Q: What does PET-OMAD-S (machine-learned potential) give for B-Ta2O5 [C2/c] (at 9 GPa)?
A: The volume per atom is 11.1 Å^3/atom.
In experiments on Ta2O5 (Pmmm) at ambient pressure, the volume is 12.73 Å³/atom (diffraction).

Task: estimate the GFN1-xTB (tight binding) result for ordered AgCl0.75Br0.25 [I-42m].
Answer: volume per atom 28.6 Å^3/atom

Task: estimate the r2SCAN+D3(BJ) result for magnesium oxide [P42/mnm].
Answer: volume per atom 12.2 Å^3/atom
In the lab, MgO (Fm-3m) shows a volume of 9.34 Å³/atom (diffraction).

Task: estimate the HISS result for ordered Al0.5Sc0.5N [C2/m].
Answer: volume per atom 9.8 Å^3/atom

Q: What does DFT-r2SCAN give for IrAgIn2 [Pmmm]?
A: The volume per atom is 18.2 Å^3/atom.

Q: What does BLYP give for La2SnSe4 [C2/m]?
A: The volume per atom is 35.6 Å^3/atom.

Q: What does DFT-HSE06 give for LiCd2AlSe4 [I-42m]?
A: The volume per atom is 26.0 Å^3/atom.

Task: estimate the PET-OMat-S (machine-learned potential) result for RbKCaSnO4 [P2/m] (biaxially strained by +3% in the (001) plane).
Answer: volume per atom 16.7 Å^3/atom